Calculated properties

WMoGeSi3 (P4mm, No. 99), antimony incorporated on the germanium sublattice, substituted fraction x = 1/4
functional: PBEsol
density of states within about 0.4 eV of the Fermi energy: 0.179 states/eV per atom

C54 titanium disilicide (Fddd, No. 70)
functional: PBE
density of states within about 0.2 eV of the Fermi energy: 0.366 states/eV per atom

LuNaSSe (I41md, No. 109), (100) slab, 11.2 Å thin film
functional: r2SCAN
conduction band minimum below the vacuum level: 2.69 eV

intermetallic CoCuAl (F-43m, No. 216), (110) slab, 5.9 Å thin film
functional: PBE
remark: doubtful
theoretical band-gap energy: 0.00 eV

Pd2Si (P-62m), Ga substituting for Si (site 2 of 2), 11.1% Ga
functional: r2SCAN
lattice constant a: 6.493 Å
unit cell dimension c: 3.516 Å
mean distance between the dopant and its 9 nearest neighbours: 2.535 Å
ΔV_atom/V_atom: 0.746 %

chalcopyrite CuAlS2 (I-42d)
functional: SCAN
theoretical minimum direct band gap: 2.086 eV
experimental value: band gap 3.5 eV (chalcopyrite, 298 K)

indium aluminum antimonide In5AlSb6 (Cm, No. 8)
functional: PW91
theoretical energy of the lowest unoccupied state relative to the highest occupied state: 0.000 eV

molybdenum niobium selenide MoNbSe4 (P-6m2, No. 187), neutral molybdenum-on-selenium antisite (next to 3 Mo), 24-atom cell, chemical potentials of the pure elements
functional: rev-vdW-DF2
E_form: 4.47 eV

calcium indium aluminum arsenide CaInAl2As (P3m1, No. 156), (11-20) slab, 4.4 Å thin film
functional: PBE
ionization energy: 4.15 eV

HInO2 (Pmn21), Zn substituting for In, 1 in 8
functional: revPBE
total magnetic moment per cell: 1 μB
maximum site-projected spin moment: 0.108 μB

CsRbSnF6 (P3m1), (11-20) surface, 6.2 Å film
functional: PET-MAD-S 1.6+D3(BJ) (machine-learned potential)
surface energy per unit area: 0.42 J m⁻²

titanium disulfide (P-3m1, No. 164)
functional: PBE+D3(BJ)
average volume per atom: 17.9 A^3/atom
experimental value: volume 18.96 Å³/atom (diffraction)